How well do first-principles methods describe Rb2NaMnO4 (P21/m)?

Volume: calculated: PBE 18.26 Å³/atom; HSE06 17.68 Å³/atom; PBEsol 17.22 Å³/atom; CHGNet 0.3.0 (machine-learned potential) 18.35 Å³/atom; r2SCAN+U 17.29 Å³/atom; r2SCAN 17.27 Å³/atom | lab: 17.55 Å³/atom (293 K, diffraction)